At the r2SCAN+rVV10 level, Tl4YAgTe4 in P21/m shows an energy above the convex hull of competing phases of 45 meV atom⁻¹.

At the HSE level, BiTh2O2 in I4/mmm shows an enthalpy of formation of -2.72 eV per atom.

At the r²SCAN level, tetragonal V2NH in No. 141 shows an enthalpy of formation of -0.85 eV per atom.

At the HSE level, β-magnesium chloride in No. 164 shows a theoretical bandgap of 6.95 eV. Measurements on MgCl2 (R-3m) find a band gap of 9.2 eV.

According to r2SCAN+U, tetragonal K2CoTiO4 in No. 82 has a magnetization M of 0.00 Bohr magnetons per atom.

At the r²SCAN level, CsPtSn4 in I4/mcm shows a mass density of 6.81 g/cm3, an energy above the convex hull of competing phases of 67 meV atom⁻¹, a cohesive energy per atom of 3.54 eV per atom and a N(EF) of 0.50 per eV per atom.

According to HSE, triclinic Ca2Hf3Ta2O13 in No. 1 has a theoretical direct band gap of 5.37 eV.

According to r2SCAN+rVV10, Bi2FeCrO6 in R3 has a mass density of 8.59 g/cm3, an energy above the convex hull of competing phases of 13 meV atom⁻¹ and a cohesive energy per atom of 4.80 eV per atom.

At the r²SCAN level, Ca2MgH4Te in P4/mmm shows a mass density of 3.20 g/cm3, an energy above the convex hull of competing phases of 107 meV atom⁻¹ and a cohesive energy per atom of 2.91 eV per atom.

At the r²SCAN level, hexagonal TlSn2IrS6 in No. 193 shows a mass density of 4.97 g/cm3, an energy above the convex hull of competing phases of -74 meV atom⁻¹ and a cohesive energy per atom of 3.94 eV per atom.

According to HSE, trigonal BaAg2S2 in No. 164 has a theoretical direct band gap of 1.96 eV, a mass density of 5.72 g/cm3 and an energy above the convex hull of competing phases of 25 meV atom⁻¹.

At the r2SCAN+U level, triclinic Mn6V2O11 in No. 2 shows a magnetization M of 0.00 Bohr magnetons per atom.

According to GGA-PBE, cubic FeBe2H6 in No. 225 has a magnetization M of 0.00 Bohr magnetons per atom.

According to HSE, monoclinic Gd2O3 in C2/m has a largest site-resolved magnetic moment of 6.86 μB, a μ0M of 0.00 T and an energy advantage of parallel spin alignment over the best alternative arrangement of -2 meV per magnetic atom.

At the r²SCAN level, orthorhombic B2O3 (boron oxide) in No. 43 shows a V/N of 10.7 Å³/atom. Measurements on B2O3 (P3121) find a volume of 9.05 Å³/atom (diffraction).

At the DD-r2SCANH with spin-orbit coupling level, Cs2Sn2Se2S3 in P-43m shows a theoretical bandgap of 3.81 eV.